In experiments on Nb1 O4 Sc1 (monoclinic wolframite-type, P2/c) at ambient pressure, the band gap is 4.8 eV (powder, UV-vis diffuse reflectance). We ran GW (G0W0 from PBE) on Nb1 O4 Sc1 (P-4m2, No. 115) (20 GPa) and found that its calculated band gap is 2.95 eV.

When B2 WMo is calculated with rev-vdW-DF2, the density of states within about 0.2 eV of the Fermi level is 0.522 states/eV per atom and the mean Fermi velocity is 6.339 10⁵ m/s.

We ran PW91 on an atomically thin sheet of S3 Sb2 and found that its calculated smallest direct gap is 1.368 eV.

We ran revPBE+D3(BJ) on AuBiSe2 (P3m1) and found that its density of states within about 0.2 eV of the Fermi level is 0.317 states/eV per atom and its mean Fermi velocity is 3.898 10⁵ m/s.

We ran MACE-MPA-0 (machine-learned potential) on GaAlO3 (Cm) (-1.5% uniaxial strain along [001]) and found that its volume is 10.2 Å³/atom.

We ran PBEsol+D3 on Al1 B3 N3 P1 (Pmm2, No. 25) (3 GPa) (remark: doubtful) and found that its hole mass (harmonic mean over directions) is 0.453 m_e.

Experiment gives Mn1 Te1 (hexagonal NiAs type, P63/mmc) an ordered moment of 4.8 μB (for Mn, neutron diffraction). We ran DFT (LDA) on Mn1 Te1 (R-3m, No. 166) and found that its highest zone-centre vibration of the computed cell is 167.4 cm⁻¹ and its largest spin moment on one atom is 4.358 μB.

When Al2 As1 Sb1 (P-4m2, No. 115) (cell parameters taken from Ga2SbAs) is calculated with SevenNet-0 (machine-learned potential), the shear modulus (Hill average) is 22.06 GPa, the Young's modulus (Hill average) is 58.25 GPa, the elastic constant C11 is 84.65 GPa, the elastic constant C12 is 31.10 GPa, the elastic constant C13 is 44.21 GPa and the elastic constant C33 is 79.15 GPa.